LaPdAuSn2(010) slab (space group P21/m, No. 11), 9.2 Å film by r2SCAN => work function φ 4.14 eV
Cu4MoSO10 (space group Cm, No. 8) by r2SCAN => volume 12.7 A^3/atom
YMnFeGe2 (space group F222) by PBEsol+DMFT => maximum PM-phase persistent d-shell moment 2.399 μ_B, largest unscreened (instantaneous) d-shell local moment 2.858 μ_B
Ir2Rh(100) slab (space group I4/mmm, No. 139), 6.7 Å film by r2SCAN => work function φ 4.67 eV
ordered Sn0.2Ge0.6Si0.2 (space group Cm, No. 8), germanium-site nitrogen (site 1 of 6), 1 in 18 by r²SCAN+D3(BJ)-ATM => substitutional energy 1.50 eV
SrMgPd2(11-20) slab (space group R-3m, No. 166), 9.0 Å film by LDA (remark: doubtful: it includes the strain energy of another functional's geometry) => surface energy 1.03 J m-2
Ca3Cu2Zn2P4 (space group P-3m1, No. 164), neutral calcium-on-zinc antisite, 44-atom cell by HSE06 => theoretical widest band gap in the vicinity of the Fermi level 0.721 eV, theoretical HOMO-LUMO energy gap ΔEHL 0.721 eV
MgCdSSe(100) slab (space group Pmn21, No. 31), 10.4 Å film by r2SCAN => ionization potential 6.30 eV
Y4TeSSe4 (space group Cm) by mBEEF => directionally averaged hole effective mass (harmonic mean) 0.764 m_e, alloy formation enthalpy from the C2/m parent compounds Y2SSe2 and Y2TeSe2 -0.615 meV atom⁻¹
lithium metasilicate (space group Cmc21, No. 36) by rigid-ion Morse (force field) => volume 10.0 A^3/atom; vs lab value: volume = 9.83 Å³/atom (298 K, diffraction)
SrCuTaS4 (space group P21/m, No. 11) by PBEsol => volume 25.0 A^3/atom
ScCuOS(101) slab (space group P4/nmm, No. 129), 16.5 Å film by HISS (remark: doubtful: it includes the strain energy of another functional's geometry) => surface energy 0.05 J m-2